Simulation summary

## monoclinic I3 P3 Sc8 [C2/m], uniaxial strain ∥ [001]: -1.5%
PBE results
mean atomic volume: 23.6 A^3/atom

## hexagonal Co1 Cu1 [P-6m2]
PBE results
remark: doubtful
density of states N(E) averaged over approximately EF ± 0.2 eV: 0.979 states/eV per atom
direction-averaged Drude plasma frequency: 6.375 eV
c-axis Drude plasma frequency: 5.571 eV

## SnSiO4 [Cmmm]
LDA results
mean atomic volume: 9.9 A^3/atom

## Pb2RuSnO6 [P4/mmm]
SevenNet-0 (machine-learned potential) results
lowest zone-centre optic mode frequency (negative when imaginary): -124.5 1/cm

## rhombohedral La1 Nd1 [R-3m], +0.75% (0001) biaxial strain
PBE results
lattice strain perpendicular to the (0001) planes: -0.268 %

## SrCaNb2O6 [Fm-3m], on the lattice of SrCaTi2O6
r2SCAN results
density of states N(E) averaged over approximately EF ± 0.2 eV: 0.203 states/eV per atom

## trigonal I1 P1 Sn1 [P3m1]
vdW-DF2 results
mean atomic volume: 33.6 A^3/atom

## cubic Re1 S1 Te1 [F-43m], +0.75% (001) biaxial strain
PBE results
mean atomic volume: 22.2 A^3/atom
expt.: unstrained Re1 S1 Te1 (F-43m): volume = 21.11 Å³/atom (296 K, diffraction)

## L12-ordered Pt3Ni
EAM (force field) results
remark: not the ground state
lowest zone-centre optic mode frequency (negative when imaginary): 105.8 1/cm

## rhombohedral Al1 As5 Ga3 Tl1 [R3m]
PET-MAD-S 1.6+D3(BJ) (machine-learned potential) results
C44: 30.15 GPa
VRH Poisson's ratio: 0.266
longitudinal sound speed in the polycrystalline material: 4.375 km/s
speed of sound (shear waves, polycrystal): 2.470 km/s
Debye temperature ΘD from the average sound velocity: 283.8 K

## orthorhombic Co1 Cu2 Ni1 [Pmm2]
PBE results
enthalpy of formation: 0.11 eV atom⁻¹

## monoclinic magnesium titanate [C2/c]
PBE results
enthalpy of formation: -2.91 eV atom⁻¹
expt.: MgTiO3 (R-3): formation enthalpy = -1570 kJ/mol, or -3.26 eV/atom (298 K, Kubaschewski's thermochemical tables)

## tetragonal Ge1 O4 Si1 [P-421m], +1% (001) biaxial strain
PBEsol results
lattice strain perpendicular to the (001) planes: -0.547 %

## hexagonal Al2 Ga1 In1 N4 [P-6m2], at a pressure of 2 GPa
r2SCAN results
mean atomic volume: 11.4 A^3/atom

## rhombohedral Cd3 Hg3 Mg1 Te7 [R3m]
PET-OMat-S (machine-learned potential) results
lowest zone-centre optic mode frequency (negative when imaginary): 14.36 1/cm

## anti-Ruddlesden-Popper Ca4Sb2O [I4/mmm], -2% biaxial strain in the (001) plane
PET-OMat-S (machine-learned potential) results
lowest zone-centre optic mode frequency (negative when imaginary): -30.69 1/cm

## α-cristobalite silica [P43212], at a pressure of 10 GPa
PBEsol results
volume change: -26.62 %

## rocksalt yttrium monosulfide [Fm-3m]
PBEsol results
enthalpy of formation: -2.17 eV atom⁻¹

## K2PtCl6-type Rb2MoCl6
PBEsol results
density of states at the Fermi level: 0.933 states/eV per atom
spin polarization near the Fermi level: 100 %
highest spin moment of any atom: 1.315 Bohr magnetons

## rhombohedral Ag2 I3 [R-3c], at a pressure of 3 GPa
rSCAN results
density of states N(E) averaged over approximately EF ± 0.2 eV: 0.952 states/eV per atom

## A15 V3Si [Pm-3n], at 4 GPa
r2SCAN results
density of states N(E) averaged over approximately EF ± 0.2 eV: 1.431 states/eV per atom

## orthorhombic Hf1 Si4 Ti2 V1 [Pmmm]
PBE results
enthalpy of formation: -0.42 eV atom⁻¹

## cubic In6 Ir1 O8 Si2 [Fm-3m]
SevenNet-0 (machine-learned potential) results
remark: without LO-TO splitting
highest phonon wavenumber at q = 0 (without LO–TO splitting): 700 1/cm

## Rb5MnGe8 [R-3m]
PBE results
mean atomic volume: 33.6 A^3/atom